We ran DFT (r2SCAN) on SrP2O6 (C2221) and found that its magnetic moment per atom is 0.00 μB/atom.
We ran DFT (r2SCAN) on Au2Cs3I (Cmmm) and found that its volume per atom is 42.8 A^3/atom.
We ran r2SCAN+U on MnLa2GeO6 (R-3) and found that its formation energy is -2.96 eV/atom.
We ran DFT-PBE on NaCrTe2 (R-3m) and found that its magnetic moment per atom is 0.00 μB/atom. Experiment gives NaCrTe2 (P-3m1) a saturation moment per atom of 0.65 μB (single crystal, in a saturating field, 2 K, SQUID magnetometry).
When LaTeI (Pnma) is calculated with r2SCAN+D4, the formation energy is -1.82 eV/atom.
We ran DFT (r2SCAN) on UCdSr2O6 (P21/c) and found that its calculated density is 6.88 g/cc, its formation energy ΔE_cp relative to the most competing phases is 2 meV/atom and its cohesive energy is 5.69 eV/atom.
We ran DFT (r2SCAN) on CoMgSi (Pnma) and found that its modulus of volume elasticity is 128 GPa, its rigidity modulus is 65 GPa and its tensile modulus is 167 GPa.
When Fe3Se4 (C2/m) is calculated with DFT (r2SCAN), the volume per atom is 20.2 A^3/atom. As measured, Fe3Se4 (C2/m) has a volume of 17.70 Å³/atom (diffraction).
When DyMgRhPb (F-43m) is calculated with DFT (r2SCAN), the formation energy is -0.43 eV/atom.
We ran DFT (r2SCAN) on Th2Mo3Si4 (P21/c) and found that its volume per atom is 18.0 A^3/atom.
When Fe4Na5O9 (C2/m) is calculated with r2SCAN+U, the calculated density is 4.10 g/cc and the density of states at the Fermi energy is 0.094 per eV per atom.
We ran r2SCANh on PbF2 (I4/mmm) and found that its volume per atom is 14.6 A^3/atom. Measurements on PbF2 (Fm-3m) find a volume of 18.02 Å³/atom (diffraction).
When TlLaSe2 (P63/mmc) (element: Tl) is calculated with r2SCAN, harmonic, the r2SCAN wavenumber of the lowest Γ-point optical phonon (negative when imaginary) is 31 cm⁻¹, the maximum Γ-point phonon frequency ω_max (r²SCAN, no non-analytic term correction) is 189 cm⁻¹, the ω_min at cell-doubling q-points (r2SCAN, negative if imaginary) is 17 cm⁻¹, the r²SCAN minimum phonon frequency (negative if imaginary, otherwise set to 0) is 0 cm⁻¹, the highest lattice vibrational frequency from the r2SCAN meta-GGA is 189 cm⁻¹ and the r2SCAN phonon frequency averaged over all modes is 93 cm⁻¹.
When NiCoAl2S4 (I-4) is calculated with DFT (r2SCAN), the largest local moment is 2.08 μ_B, the J_s is 0.25 T and the energy of the lowest non-ferromagnetic order relative to the ferromagnetic state is 15.8 meV per magnetic atom.
We ran HSEsol on TiK2TeS2 (Cmcm) and found that its calculated minimum direct band gap is 1.37 eV, its calculated density is 3.13 g/cc and its formation energy ΔE_cp relative to the most competing phases is -1 meV/atom.
When BeBrF (Cmc21) is calculated with hybrid DFT (HSE06), the calculated minimum direct band gap is 7.04 eV, the calculated density is 2.68 g/cc and the formation energy ΔE_cp relative to the most competing phases is 14 meV/atom.
When LiSbO2 (C2/c) is calculated with r2SCAN+rVV10, the volume per atom is 13.7 A^3/atom.
We ran DFT-PBE on Al2Cr15Lu2 (R-3m) and found that its formation energy is 0.15 eV/atom.
We ran hybrid DFT (HSE06) on CaLaH5 (P4/mmm) and found that its calculated minimum direct band gap is 2.69 eV.
When InBiBa2Te5 (Cmc21) is calculated with hybrid DFT (HSE06), the calculated minimum direct band gap is 1.48 eV.
When SbBS3 (P213) is calculated with DFT (r2SCAN), the volume per atom is 29.9 A^3/atom.
When Cr2MgO4 (Fd-3m) is calculated with r2SCAN+U, the mean linear CTE at 300 K (r2SCAN+U, full QHA) is 4.8 ppm/K and the proportion of the CTE from γ > 0 modes cancelled by γ < 0 modes at 300 K in r²SCAN+U is 7 %. When it is measured, the linear thermal expansion coefficient is 8.2 10⁻⁶/K (spinel, 273 to 1473 K).
We ran G₀W₀@r2SCAN, before the exciton on NaYSi2O6 (P21/c) and found that its calculated G₀W₀ quasiparticle gap (excitonic effects neglected) is 7.95 eV.
We ran r2SCAN+rVV10 on EuI2 (Pnma) and found that its calculated density is 5.53 g/cc, its formation energy ΔE_cp relative to the most competing phases is -255 meV/atom and its cohesive energy is 3.62 eV/atom. Experiment gives EuI2 (monoclinic, P21/c) a density of 5.5 g/cm³ (298 K).
We ran r2SCAN+U on Fe2Tl7F11 (Imm2) and found that its magnetic moment per atom is 0.00 μB/atom.
We ran DFT-PBE on Mg2BaLi2Si2 (R-3m) and found that its rigidity modulus is 31 GPa and its tensile modulus is 75 GPa.
When BeLiF3 (I41/a) is calculated with r2SCAN0, the formation energy is -3.40 eV/atom. Measurements on BeLiF3 (phase not stated) find a formation enthalpy of -1632.6 kJ/mol, or -3.3842 eV/atom.
When V2Mg3O5 (P21/m) is calculated with DFT (r2SCAN), the formation energy is -2.66 eV/atom.
When W5Cs3S10F3 (P-1) is calculated with r2SCAN+rVV10, under hydrostatic pressure, the hydrostatic bulk modulus is 21 GPa.
When TaKF6 (Fm-3m) is calculated with DFT (r2SCAN), the calculated density is 2.94 g/cc and the cohesive energy is 5.26 eV/atom.
We ran r2SCAN+rVV10 on TcAs (Pnma) and found that its calculated energy gap is 0.00 eV.
We ran DFT (r2SCAN) on AlIr2Fe2 (I4/mmm) and found that its volume per atom is 13.2 A^3/atom.